{"formula": "orthorhombic Al2Ca2O9Sn2", "sg": "Pbcn, #60", "expt.": "volume 12.25 Å³/atom (293 K, diffraction)", "xc": "r²SCAN+rVV10", "volume [Å³/atom]": 12.2}